Simulation summary

crystal	symmetry	theory	bulk modulus K [GPa]	observed
GaTeSe2	P1	r²SCAN+rVV10	18	-
Ag₆Mo₁₀O₃₃	P1̄, #2	r²SCAN	63	-
Nb₄Mn₃Ru	Pmmm, #47	r²SCAN	237	-
chalcopyrite CdGeP₂	I4̄2d, #122	r²SCAN	74	-
La2Ir4Sn3Ge	P-4m2	r²SCAN	141	-
FeN	F-43m	r²SCAN	168	FeN (P63/mmc): bulk modulus = 185 GPa (single crystal, single-crystal synchrotron XRD in a diamond anvil cell)
Ca₃Zn₉Al₂	Immm, #71	r²SCAN	64	-
Sn₄OF₆	P2₁2₁2₁, #19	r²SCAN	13	-
Hf₄TaC₅	I4/m, #87	r²SCAN	265	-
C15 HfW2	Fd-3m	r²SCAN	232	-
CaNiRuSi₂	I4̄m2, #119	r²SCAN	124	-
SrCo2F6	P-31m	r²SCAN+U	75	-
NiSO₃·6H₂O	R3, #146	r²SCAN+U+rVV10	40	-
LiAcNH	P4/nmm, #129	r²SCAN	70	-
B2 ThTe	-	r²SCAN+rVV10	91	bulk modulus = 102 GPa (high-pressure X-ray diffraction)
In₄(P₂S₆)₃	P2₁/c, #14	r²SCAN+rVV10	28	-
Ti2VAl3	Cmmm	r²SCAN	113	-
SmRh₄B₄	P4₂/nmc, #137	r²SCAN	241	-
Sc₃Ni₆Zn₂	Im3̄m, #229	r²SCAN	124	-
NbCoRhGa	F-43m	r²SCAN	208	-
CaAg₄P₂	Cmmm, #65	r²SCAN	86	-
Fe₆OF₁₁	Amm2, #38	r²SCAN+U	115	-
Ca₅Rh₁₉P₁₂	P6̄2m, #189	r²SCAN	185	-
Cs2PbO2	P-1	r²SCAN+rVV10	22	-